Formula; Space group; System; Method; Volume [Å³/atom]; experiment
Y3Al9N2; P-3m1; -; GGA-PBEsol; 18.2; -
GaIn3S4; Cm; -1% biaxial strain in the (100) plane; rev-vdW-DF2; 25.1; -
Cu2HgSnS2Te2; Fmm2; -; GGA-PBEsol; 25.0; -
La3RuSn; Pm-3m; at 1 GPa; HSE; 31.5; -
CdCu2GeS2Te2; Fmm2; -; r²SCAN; 24.0; -
Sn5S7; P-3m1; +0.8% biaxial strain in the (0001) plane; rev-vdW-DF2; 23.5; -
C12H16NiO2S8; P-1; at 4 GPa; PET-MAD-S 1.6+D3(BJ) (machine-learned potential); 9.9; C12H16NiO2S8 (P-1) at ambient pressure: volume = 12.35 Å³/atom (150 K, diffraction)
SnVS4; I-4; -; GGA-PBEsol; 24.8; -
GeH3BCl5AsSi; P21/m; at 1 GPa; PET-OMAD-S+D3(BJ) (machine-learned potential); 20.8; -
BiOsCa2O6; R-3; -1% biaxial strain in the (0001) plane; GGA-PBEsol; 13.5; -
ZnMgO2; Cm; -; PBEsol+D3; 11.8; -
Ni3PtSi4; Cmc2_1; -; GGA-PBEsol; 12.6; -
Co2NbTaSi4; P-4m2; -; OFR2; 13.1; -
V2TaHfO6; R3; at 10 GPa; CHGNet 0.3.0 (machine-learned potential); 11.3; -
Mg3LiKO4; Cm; -; MACE-MPA-0+D3(BJ) (machine-learned potential); 12.2; -
Zn4NiPtScLa; Amm2; -; r²SCAN; 17.8; -
CuO; Cmce; -; rev-vdW-DF2; 10.3; CuO (C2/c): volume = 10.13 Å³/atom (diffraction)
ZnHgS2; P6_3mc; -; r²SCAN; 22.6; -
SnCdPb6Se8; P2/m; -0.5% uniaxial strain along [100]; GGA-PBEsol; 27.2; -
SnCoRh2; I4/mmm; -; GGA-PBEsol; 14.2; -
Hf4Se5S3; Pm; Pm order with 33% unlike pairs; r²SCAN+D3(BJ); 24.4; -
AuAlSe2; I-42d; -; GGA-PBEsol; 23.8; -
CuRu4Ta3; Pmmm; -1% uniaxial strain along [001]; r²SCAN; 15.0; -
NiCuDyGe2; I-4m2; -1.5% uniaxial strain along [100]; GGA-PBEsol; 15.9; -